Simulation summary

Task: estimate the PBEsol result for RhCo$_2$Al$_4$ intermetallic in R$\bar{3}$m, #166.
Answer: lowest optical phonon at the zone centre (negative if imaginary) 157.1 cm⁻¹, resistivity from phonons at 300 K (in the basal plane) 12.42 μΩ cm, resistivity from phonons at 300 K (along c) 25.13 μΩ cm, electron-phonon coupling constant λ 0.307 and electrons' mean free path at 300 K 8.268 nm

Task: estimate the LDA result for the lutetium copper oxide Lu$_2$CuO$_4$ in Cmce, #64 (remark: doubtful: it includes the strain energy of another functional's geometry).
Answer: formation energy -2.81 eV per atom

Task: estimate the r²SCAN+D3(BJ)-ATM result for Mg$_4$CdS$_2$Se$_3$ in R3m, #160.
Answer: electron effective mass 0.24 electron masses

Task: estimate the HSE06 result for rock-salt YN in Fm-3m (+2.4% shear strain between [001] and [110]).
Answer: lowest optical phonon at the zone centre (negative if imaginary) 199.2 cm⁻¹

Task: estimate the HSE06 result for the indium gallium nitride In$_4$GaN$_5$ in R$\bar{3}$m, #166.
Answer: lowest optical phonon at the zone centre (negative if imaginary) 75.27 cm⁻¹

Experiment gives unstrained Cu2O (Pn-3m) a volume of 12.96 Å³/atom (diffraction).
Q: What does PBEsol+U give for cuprite (Cu$_2$O) (+1% biaxial strain in the (110) plane)?
A: The volume is 12.4 Å³ per atom.

Task: estimate the PET-OMAD-S (machine-learned potential) result for MgCdO2 in Pmmn.
Answer: bulk modulus 142 GPa

Task: estimate the vdW-DF3-opt2 result for Ta2Ga in P63/mmc.
Answer: lowest optical phonon at the zone centre (negative if imaginary) -40.17 cm⁻¹

Task: estimate the HSE06 result for TaCo2B2 in I4/mmm.
Answer: elastic constant C33 587.9 GPa, elastic constant C44 236.4 GPa, Poisson's ratio (Hill average) 0.226, longitudinal speed of sound in a polycrystal 7.348 km/s, transverse speed of sound in a polycrystal 4.370 km/s and elastic Debye temperature 682.8 K

Q: What does r2SCAN give for B$_2$NP in R3m, #160?
A: The electron effective mass is 0.40 electron masses.

Q: What does PET-MAD-S 1.6 (machine-learned potential) give for the tin platinum telluride SnPtTe$_4$ in Imma, #74?
A: The bulk modulus is 27 GPa.

Q: What does HSE06 give for PNO in I2$_1$2$_1$2$_1$, #24 (-2% biaxial strain in the (010) plane)?
A: The calculated band gap is 6.61 eV.

Q: What does PET-OMat-S (machine-learned potential) give for Ga$_2$In$_4$Sb$_5$As in P3m1, #156?
A: The elastic constant C44 is 17.74 GPa, the Poisson's ratio (Hill average) is 0.283, the Vickers hardness (empirical estimate) is 3.039 GPa, the longitudinal speed of sound in a polycrystal is 3.530 km/s, the transverse speed of sound in a polycrystal is 1.941 km/s and the elastic Debye temperature is 200.4 K.

Q: What does PBEsol give for KBiSTe in R3m (remark: without LO-TO splitting)?
A: The highest zone-center phonon is 205 cm⁻¹.

Q: What does DD-RSH-CAM give for AlAs₃GaIn₂P in Cm, no. 8 (ε_biax = +2% in the (001) plane, all other strains zero)?
A: The calculated smallest direct gap is 1.054 eV.

Q: What does r2SCAN give for Sr$_2$OS in R$\bar{3}$m, #166 (on the lattice of Ba2OS)?
A: The calculated band gap is 2.86 eV.